At the GW (G0W0@PBE) level, hexagonal ordered W0.5Mo0.5Se2 [P-6m2] (remark: doubtful) shows a calculated band gap of 1.6 eV. Measurements on W0.5Mo0.5Se2 (monolayer, P63/mmc) find an optical gap of 1.63 eV (monolayer, 12 K, photoluminescence).
At the GGA-PBEsol level, rhombohedral Sr2BN2Br [R-3m] (-2% (0001) biaxial strain) shows a conduction-band effective mass of 0.36 mₑ.
According to revPBE, CdPbSi2O7 [C2] has a ΔHf of -1.7 eV atom⁻¹.
According to HSE06 hybrid DFT, monoclinic SnTiMg4O8 [P2/m] has a calculated minimum direct band gap of 4.507 eV.
At the GGA-PBEsol level, layered perovskite TiLaKO4 (P = 2.5 GPa) (remark: without LO-TO splitting) shows a highest Γ-point phonon frequency of 875 cm-1.
At the GGA-PBE level, hexagonal BiIn3Ni8 [P-6m2] (P = 3 GPa) shows a calculated band gap of 0.0 eV.
At the PET-OMat-S (machine-learned potential) level, rhombohedral ZnAu3 [R-3m] shows a stiffness matrix element C44 of 19.96 GPa, a Hill-averaged Poisson ratio of 0.455, an isotropic aggregate VP of 2.897 km s⁻¹, a shear sound speed (polycrystalline) of 0.834 km s⁻¹ and a Debye temperature from elastic wave velocities of 109.5 K.
According to DFT-LDA, AlNbO4 [Cmmm] (+1% uniaxial strain along [001]) has an a of 6.332 Å, a b of 6.415 Å, a unit-cell parameter c of 2.990 Å, a theoretical density of 5.027 g/cm3, a mean NN distance of 1.924 Å and a shortest center-to-vertex distance in the Nb coordination polyhedron of 1.951 Å.
At the GGA-PBEsol level, calcite-type ScBO3 [R-3c] (applied [0001]–[1-100] shear of +2.4%) shows a mean NN distance of 1.528 Å, a shortest center-to-vertex distance in the O coordination polyhedron of 1.384 Å and a longest O–X distance (X = first-shell neighbor) of 1.384 Å.
At the r2SCAN meta-GGA level, rhombohedral ordered Ga0.5In1.5O3 [R3] shows a ΔHf of -1.9 eV atom⁻¹.
At the HSE03 level, rhombohedral Bi2Sb2S3Se3 [R3m] (P = 4 GPa) shows a calculated band gap of 0.3 eV.
According to rigid-ion Morse (force field), monoclinic ordered Mg0.5Zn0.5O [C2/m] (uniaxial strain ∥ [001]: +2%) has a strain energy per atom of 3.015 meV per atom and a σ (uniaxial, tension positive) of 5.141 GPa.
At the MACE-MPA-0 (machine-learned potential) level, trigonal TiZrVN3 [P3m1] (applied [11-20]–[0001] shear of +3%) shows a strain energy per atom of 3.865 meV per atom and a stress in shear of 4.101 GPa.
According to r2SCAN meta-GGA, orthorhombic Cd3SbAs [Cmme] has an average DOS within approximately ±0.2 eV of the Fermi level of 0.226 states/eV per atom.
At the GGA-PBEsol level, Mn3InC [Pm-3m] (spins alternating (111) planes) shows an average DOS within approximately ±0.4 eV of the Fermi level of 0.907 states/eV per atom, a maximum spin magnetic moment on a single atom of 1.677 Bohr magnetons and a total energy relative to the ferromagnetically initialized calculation of 11.46 meV per Mn atom.
At the GGA-PBEsol level, TiVGa5 [Pmc21] (-1% biaxial strain in the (010) plane) shows a calculated band gap of 0.0 eV.
According to GGA-PBE, cubic TiSrO3 has a theoretical density of 4.988 g/cm3, a mean NN distance of 2.132 Å, an a of 3.938 Å and a smallest separation between any titanium atom and another atom of 1.969 Å. Experiment gives it a density of 5.123 g/cm³ (298 K) and a = 3.905 Å.
According to GGA-PBE, trigonal Pb4SiC3 [P3m1] (P = 6 GPa) has an average DOS within approximately ±0.2 eV of the Fermi level of 0.296 states/eV per atom.
According to DFT-LDA, TiNbAs2Cl2 [P2/m] has an average DOS within approximately ±0.4 eV of the Fermi level of 0.514 states/eV per atom.
According to GGA-PBEsol, cubic CuCoMo6 [Pm-3] has an a of 4.843 Å, a theoretical density of 10.20 g/cm3 and a mean NN distance of 2.483 Å.
According to DFT-LDA, orthorhombic ZrPb2GeO6 [Pmm2] has a conduction-band effective mass of 0.75 mₑ.
At the PET-OMat-S (machine-learned potential) level, Mo3TlN [Pm-3m] (on the lattice of Ti3TlN) shows an isotropic aggregate VP of 5.482 km s⁻¹, a shear sound speed (polycrystalline) of 2.946 km s⁻¹ and a Debye temperature from elastic wave velocities of 397.4 K.
According to DFT-LDA, monoclinic NbGaTe4 [P2/m] has an average DOS within approximately ±0.4 eV of the Fermi level of 0.528 states/eV per atom.
According to HSEsol, monoclinic Al2PCl2Br [P2/m] has a calculated band gap of 2.7 eV.
At the r2SCAN meta-GGA level, monoclinic In2ScYN4 [Cm] (applied [001]–[010] shear of +3%) shows a strain energy per atom of 4.051 meV per atom and a stress in shear of 3.352 GPa.
At the MACE-MPA-0 (machine-learned potential) level, WC-type NbN [P-6m2] (uniaxial strain ∥ [0001]: -0.5%) shows a strain energy per atom of 0.567 meV per atom and a σ (uniaxial, tension positive) of -3.338 GPa.
According to PET-MAD-S 1.6+D3(BJ) (machine-learned potential), monoclinic In8TeSSe6 [Cm] (+1.6% (100) biaxial strain) has a mean atomic volume of 30 A^3/atom.
At the r2SCAN meta-GGA level, HfNbTi2Si4 [Pmmm] shows a mean atomic volume of 16 A^3/atom.
At the PBE+D3+SOC level, trigonal ordered Ga0.75Al0.25As [P3m1] (uniaxial [0001] strain of +1.5%, laterally clamped) shows a calculated minimum direct band gap of 0.480 eV. When Ga0.75Al0.25As (alloy, F-43m) is measured, the band gap is 1.81 eV (film, 300 K, direct, reflectivity).
According to GGA-PBE, cubic VMg7 [Fm-3m] (remark: not the ground state) has a net magnetic moment μ of 0.3 Bohr magnetons per atom.
According to GGA-PBEsol, trigonal ScGa2N3 [P3m1] (at the lattice parameters of Ga2AlN3) has a wavenumber of the lowest-lying optical phonon at the Brillouin zone centre (negative if imaginary) of 75.26 cm-1 and a ⟨ε∞⟩ of 6.252.
According to GGA-PBEsol, rutile TiO2 [P42/mnm] (-1.2% biaxial strain in the (001) plane) has a perpendicular strain ε⊥ along the (001) normal of 0.822 %.